DFT results

Task: estimate the DFT-HSE06 result for ordered Ba0.25Sr0.75O (Pm-3m, #221) ((001) biaxial strain, ε = +1%).
Answer: computed electronic band gap 3.84 eV

Q: What does HSE03 give for ordered K0.5Rb0.5ClF (Cmcm, #63)?
A: The computed electronic band gap is 4.37 eV.

Q: What does HSEsol give for YMg2Sr (P4/mmm, #123)?
A: The computed electronic band gap is 0.00 eV.

In the lab, unstrained Y2O3 (bixbyite, Ia-3) shows a band gap of 5.5 eV.
Q: What does DFT-PBEsol give for hexagonal Y2O3 (P-3m1, #164) (uniaxially strained by +0.75% along [1-100])?
A: The computed electronic band gap is 4.12 eV.